DFT results

MoBaO4 in No. 11, (001) slab, film 7.5 angstroms in thickness by HSE → computed band gap 5.95 eV [expt.: bulk MoBaO4 (I41/a): band gap = 4.43 eV (Urbach fit of absorption edge)]